First-principles data

compound	symmetry	system	method	calculated E_gap [eV]	observed
O3-NaScO2	R-3m	-	HSE06	5.9	-
TiNbCN	P3m1, #156	same cell size and shape as NbMoCN	WC	0.0	-
PbFCl-type SrFCl	-	-	AM05	5.8	-
AgMo	P4/nmm, #129	-	r²SCAN	0.0	-
3C-silicon carbide	-	-	HSEsol	2.2	band gap = 2.36 eV (3C, approximate)
ordered Mg0.5Zn0.5O	R3m, #160	+1.5% equibiaxial strain in (0001)	HSE06@PBE	3.4	Mg0.5Zn0.5O (alloy, P63mc): band gap = 4.5 eV (film)
InBSb2	P-4m2, #115	-	LAK	0.0	-
zinc-blende ZnO	-	-1% equibiaxial strain in (111)	PBE+D3(BJ)	0.7	unstrained ZnO (zinc blende, F-43m): band gap = 3.27 eV
carbon (C)	R-3m, #166	at p = 2 GPa	rev-vdW-DF2	0.0	C (diamond, Fd-3m) at ambient pressure: band gap = 5.5 eV
zinc-blende CdSe	F-43m	-	GLLB-SC	1.5	band gap = 1.7 eV (zincblende, 300 K)
TiMoN	I41md	on the lattice of WMoN	r²SCAN	0.0	-
potassium hexafluoronickelate(IV) (K2NiF6)	Fm-3m, #225	-	r²SCAN	2.4	-
zinc-blende gallium arsenide	F-43m, #216	-	LDA	0.4	band gap = 1.43 eV (bulk)
double perovskite barium magnesium tungstate	-	-	PBE0@PBE	5.4	-
2H-SnS2	P-3m1	-3% biaxial strain in the (0001) plane, other dimensions held	HSE06	2.0	unstrained SnS2 (P-3m1): band gap = 2.31 eV
B2AsSb	R3m, #160	uniaxial strain ε = +1.5% along [0001]	PBEsol	0.6	-
LiKTe	P4/nmm, #129	-	GW (G0W0@PBE)	3.9	-
ordered NaI0.25Cl0.75	Pm-3m, #221	-	GW (G0W0@PBE)	7.1	-
tetragonal platinum(II) sulfide	-	-	mBJ	0.9	optical gap = 0.8 eV (300 K, direct)
SrGaSnH	P3m1	on the lattice of SrGaGeH	HSE06@PBE	0.5	-
B2PSb	R3m	+3% biaxial strain in the (0001) plane	GW (G0W0@PBE)	1.1	-
zinc-blende AlP	F-43m	+2% uniaxial strain along [111], other dimensions held	HSE06@PBE	2.3	unstrained AlP (zincblende, F-43m): band gap = 2.45 eV (298 K, indirect)
VZrC2	P4/mmm, #123	-	MS2	0.0	-
B3AlN4	P3m1, #156	-	GW (G0W0@PBE)	5.0	-
ordered HgS0.5Se0.5	P3m1, #156	-	WC	0.0	-
NbTaCN	Pmm2, #25	-	TPSS	0.0	-
rubidium hexachloroplumbate (Rb2PbCl6)	Fm-3m, #225	-	GW (G0W0@PBE)	2.9	-
ruthenium aluminide (RuAl)	R-3m, #166	-	SCAN	0.0	RuAl (Pm-3m): band gap = 0 eV (metallic, no gap)
cubic cadmium sulfide	F-43m, #216	-	r²SCAN	1.6	band gap = 2.4 eV (sphalerite)
zinc silicon nitride (ZnSiN2)	P3m1, #156	at p = 1.5 GPa	HSE06@PBE	2.3	-
wurtzite zinc sulfide	-	+0.75% equibiaxial strain in (0001)	PBE0@PBE	4.2	unstrained ZnS (2H, P63mc): band gap = 3.91 eV (2 K, gap at Gamma)
zinc-blende cadmium telluride	F-43m, #216	+3.6% equibiaxial strain in (001)	PW91	0.5	unstrained CdTe (zinc blende, F-43m): band gap = 1.5 eV